Computed values

Al2GaAs3 in P3m1, #156, -1% equibiaxial strain in (10-10) by GFN1-xTB (tight binding) → mean atomic volume 22.2 Å^3/atom
SnScSbTe4 in R3m, #160, -1% uniaxial strain parallel to [0001] by rVV10 → mean atomic volume 32.5 Å^3/atom
Mg5STe4 in I-4, #82 by DFT-PBEsol → mean atomic volume 30.8 Å^3/atom
Pd2CoRhAs2 in P-4m2, #115 by HISS → mean atomic volume 14.2 Å^3/atom
AlGaIn2P4 in Pm, #6, -2% uniaxial strain parallel to [010] by PET-OMAD-S (machine-learned potential) → mean atomic volume 22.6 Å^3/atom
CuPdHfY in F-43m, #216 by DFT-HSE06 → mean atomic volume 19.5 Å^3/atom
MoRbSeO6 in P312, #149, +2% uniaxial strain parallel to [11-20] by OFR2 → mean atomic volume 15.8 Å^3/atom
hexagonal BN by rVV10 → mean atomic volume 9.1 Å^3/atom; vs lab value: volume = 9.04 Å³/atom (diffraction)
RuWVTa in P4mm, #99, -1.5% uniaxial strain parallel to [110] by rev-vdW-DF2 → mean atomic volume 15.0 Å^3/atom
MgCaO2 in Pmmn by PET-OMAD-S (machine-learned potential) → mean atomic volume 11.5 Å^3/atom
Mg2Cd4TeSSe4 in C2/m, -2.25% biaxial strain in the (001) plane by DFT-r2SCAN → mean atomic volume 22.0 Å^3/atom
InGa2AlSb4 in Pmm2 by DFT-r2SCAN → mean atomic volume 30.5 Å^3/atom
Hg3Zn5S8 in P3m1, #156 by DFT-PBEsol → mean atomic volume 21.4 Å^3/atom
GaMo3C2 in P63/mmc, #194 by DFT-PBEsol → mean atomic volume 12.2 Å^3/atom
C49 TiSi2 in Cmcm, #63 by DFT (LDA) → mean atomic volume 13.6 Å^3/atom; vs lab value: TiSi2 (Fddd): volume = 14.14 Å³/atom (diffraction)
Be2Zn2TeSe3 in Pm, -2% biaxial strain in the (100) plane by r2SCAN+SOC → mean atomic volume 20.6 Å^3/atom